Simulation summary

BEEF-vdW run on Au2CoSn [F-43m, cubic] finished: ΔEf = 0.19 eV atom⁻¹
DFT-PBEsol run on Nd2CuO4 [I4/mmm, tetragonal], at 6 GPa finished: volume = 12.3 Å³ per atom; vs experiment: Nd2CuO4 (I4/mmm) at ambient pressure: volume = 13.45 Å³/atom (20 K, diffraction)